Calculations on Pt5InPb [P4/mmm] with PET-OMat-S (machine-learned potential) yield a B_0 of 149 GPa. With PET-MAD-S 1.6 (machine-learned potential), we obtain for InGa2AlSb4 [No. 8] a B_0 of 47 GPa. Experimentally, BaFeO3 (Pm-3m) has a bulk modulus of 120 GPa (powder X-ray diffraction in a diamond-anvil cell to 50 GPa). With DFT-PBEsol, we obtain for cubic BaFeO3 [No. 221] a B_0 of 155 GPa. As measured, Ir (Fm-3m) has a bulk modulus of 371 GPa (polycrystal, 298 K). Calculations on fcc iridium [No. 225] with DFT-PBEsol yield a B_0 of 388 GPa. With PET-OMat-S (machine-learned potential), we obtain for Pb3Ge3WO12 [R3] a B_0 of 27 GPa. With MACE-MPA-0+D3(BJ) (machine-learned potential), we obtain for In3Ga5TeSe7 [No. 8] a B_0 of 33 GPa. With DFT-PBE, we obtain for CsSr2AsI2 [No. 187] a B_0 of 21 GPa. Calculations on Ta2MoCo9 [R3m] with MACE-MPA-0 (machine-learned potential) yield a B_0 of 232 GPa. With DFT-PBE, we obtain for ScCu2AlO4 [No. 164] a B_0 of 147 GPa. Calculations on CaZnW2O8 [No. 3] with PET-OMAD-S (machine-learned potential) yield a B_0 of 114 GPa. Calculations on Na2CoPbO4 [C2/m] with PET-OMat-S (machine-learned potential) yield a B_0 of 88 GPa. With PET-MAD-S 1.6+D3(BJ) (machine-learned potential), we obtain for Ga2AlAs3 [No. 156] a B_0 of 68 GPa.